compound & symmetry & case & theory & result & experimental value \\
\hline
AgZnAsS$_{4}$ & I$\bar{4}$, tetragonal & - & HSE06 & calculated minimum vertical band gap 2.810 eV & - \\
Na3LuO3 & Pm-3m & - & r2SCAN0 & calculated minimum vertical band gap 4.041 eV & - \\
Be$_{2}$HgZnTe$_{4}$ & Cm, monoclinic & - & HSE06 & enthalpy of formation -0.41 eV per atom & - \\
BaSrHf2O6 & Imm2 & - & LMBJ & CBM effective mass 0.68 mₑ & - \\
MgZr$_{3}$ & P$\bar{6}$m2, hexagonal & - & PBEsol & elastic stiffness c13 50.15 GPa; elastic stiffness c33 151.6 GPa; elastic stiffness c44 18.37 GPa; Drude ħω_p (rms average over x, y and z) 3.721 eV; basal-plane Drude plasma energy ħω_p 4.000 eV; c-axis Drude plasma frequency 3.090 eV & - \\
Cu3VS2Te2 & Cmm2 & - & PET-OMat-S (machine-learned potential) & enthalpy of formation -0.43 eV per atom & - \\
Sn5Se3Te2 & Immm & - & r2SCAN & lowest optical-branch frequency at the BZ center (negative for an imaginary mode) -72.19 1/cm & - \\
ε-Ti2N & P42/mnm & - & r2SCAN & lowest optical-branch frequency at the BZ center (negative for an imaginary mode) 78.52 1/cm & - \\
LaPd2In & R-3m & - & PBEsol & Θ$_{D}$ (elastic) 226.8 K & - \\
Sc$_{2}$O$_{2}$S & P$\bar{3}$m1, trigonal & - & PBEsol0 & volume 13.2 Å^3/atom & Sc2O2S (P63/mmc): volume 13.43 Å³/atom (diffraction) \\
Li$_{2}$AuInCl$_{6}$ & R3, rhombohedral & - & DD-r2SCANH & calculated minimum vertical band gap 4.720 eV & - \\
Rb2KInI4 & P2/m & - & PBEsol & volume 44.9 Å^3/atom & - \\
Mg$_{2}$SO & Cmmm, orthorhombic & +1.8% shear strain between [010] and [100] & PBE0 & calculated minimum vertical band gap 3.996 eV & - \\
NbZr$_{2}$S$_{3}$Te$_{3}$ & Cm, monoclinic & - & r2SCAN+D3(BJ) & enthalpy of formation -1.23 eV per atom & - \\
CdHg$_{2}$ZnSTe$_{3}$ & Amm2, orthorhombic & - & PET-OMat-S (machine-learned potential) & volume 32.3 Å^3/atom & - \\
Na$_{2}$Li$_{2}$BaP$_{2}$ & R$\bar{3}$m, rhombohedral & - & SG4 & CBM effective mass 0.37 mₑ & - \\